DFT results

MgCdZnTe3 (P63mc) by HSE06@PBE → calculated direct band gap 1.799 eV
trigonal RbLi2H3 (#164), (11-20) surface plane, slab thickness = 6.7 Å by DFT-PBE (remark: doubtful: the cells may differ in a second way, such as a distortion that only some of them made, so their differences needn't come from the stated change) → film thickness measured between the outermost atomic centers 7.716 Å, minimum distance between any two atoms 1.950 Å
pyrite-type platinum diphosphide, (001) surface plane, slab thickness = 11.4 Å by DFT-PBEsol → calculated electronic band gap 0.22 eV
aluminum antimonide (AlSb) by DFT-PBE → atomic volume 30.3 A^3/atom; vs measured: volume 28.86 Å³/atom (diffraction)